* PtIn$_3$ [I4/mmm, no. 139]: OFR2 theoretical band gap 0.00 eV
* YHfIr2 [P4/mmm]: revTPSS density of states within about 0.2 eV of the Fermi level 0.674 states/eV per atom, mean Fermi velocity 4.022 10⁵ m/s
* PbHfS$_3$ [R$\bar{3}$, no. 148], [11$\bar{2}$0], [0001] shear strain component = +1.5%: SevenNet-l3i5 (machine-learned potential) energy relative to the unstrained cell 0.245 meV/atom, shear stress 0.207 GPa
* Li$_4$UO$_5$ [I4/m, no. 87], (001)-plane biaxial strain: +1.5%: DFT-PBEsol volume 10.1 Å³/atom
* InCrGaF$_6$ [C2, no. 5]: DFT-PBEsol formation energy -2.22 eV/atom
* K$_2$TaBr$_6$ [Fm$\bar{3}$m, no. 225]: DFT-HSE06 (remark: doubtful: the cells may be in different spin or electronic states, so their differences needn't come from the stated change) volume 33.0 Å³/atom
* CdScPdNi [P$\bar{4}$3m, no. 215]: PET-OMat-S (machine-learned potential) bulk modulus 106 GPa
* Cu$_2$Al$_9$ [P2$_1$/c, no. 14], [010], [100] shear strain component = +4.5%: GAM density of states within about 0.4 eV of the Fermi level 0.348 states/eV per atom
* CH$_4$ [I$\bar{4}$3m, no. 217], at p = 1 GPa: HSE06+BSE binding energy of the lowest direct exciton 1.740 eV, energy of the lowest bright exciton 7.960 eV, refractive index at 589 nm with excitons 1.580
* Ta$_2$Pt$_3$ [Immm, no. 71]: SCAN+rVV10 (remark: doubtful: it includes the strain energy of another functional's geometry) formation energy -0.85 eV/atom
* Pb4CdSe5 [R-3m]: PET-MAD-S 1.6 (machine-learned potential) (remark: without LO-TO splitting) highest zone-center phonon 165 cm-1
* Zn$_3$Hg$_2$Se$_5$ [R3m, no. 160]: SevenNet-l3i5 (machine-learned potential) (remark: without LO-TO splitting) highest zone-center phonon 202 cm-1
* Ga$_7$N$_2$P$_2$Sb$_3$ [R3m, no. 160]: PET-OMat-S (machine-learned potential) lowest optical phonon at the zone centre (negative if imaginary) 23.13 cm⁻¹
* Mo$_3$SSe$_5$ [Cm, no. 8], (001)-plane biaxial strain: -1.5%: HSE06+D3(BJ) theoretical smallest direct gap 1.986 eV
* LaC$_2$ [C2/m, no. 12]: DFT-PBEsol formation energy -0.22 eV/atom [lab value: LaC2 (I4/mmm): formation enthalpy = -17 kcal/mol (298 K)]
* TlPrCdSe$_3$ [Cmcm, no. 63]: MACE-MPA-0 (machine-learned potential) formation energy -1.08 eV/atom
* BaSrGa$_6$AlIn [Imm2, no. 44], ε$_{biax}$ = +2% in the (010) plane, all other strains zero: DFT-r2SCAN mean in-plane stress, positive in tension 2.221 GPa
* YSc$_2$Hf$_3$C$_5$N [P1, no. 1]: DFT-r2SCAN theoretical band gap 0.00 eV
* BaSrCdLaTe4 [Imma], Imma order with 50% unlike pairs: SG4 (remark: doubtful: it includes the strain energy of another functional's geometry) energy relative to the P2/m order 1.631 meV/atom
* Mo2W2S5Te3 [P3m1]: PBEsol+SOC (remark: doubtful: the gap is so narrow that the bands may be crossed or inverted) theoretical smallest direct gap 0.555 eV
* alpha-cristobalite GeO$_2$ [P4$_1$2$_1$2, no. 92], [100], [001] shear strain component = +3.6%: DD-PBE0 theoretical smallest direct gap 7.452 eV [lab value: unstrained GeO2 (rutile, P42/mnm): band gap = 4.68 eV (10 K, optical absorption)]
* BaPbNCl [Pmm2]: DFT-HSE06 density of states within about 0.2 eV of the Fermi level 0.169 states/eV per atom, mean Fermi velocity 3.158 10⁵ m/s
* Sr$_2$BiI [R$\bar{3}$m, no. 166]: evGW0@PBEsol theoretical smallest direct gap 1.847 eV
* TiZrV$_2$Se$_8$ [P2/m, no. 10], at p = 1 GPa: PBEsol+DMFT largest lasting moment of a d shell in the paramagnet 0.907 μB, largest instantaneous moment of a d shell 1.991 μB, mass enhancement of the quasiparticles 1.813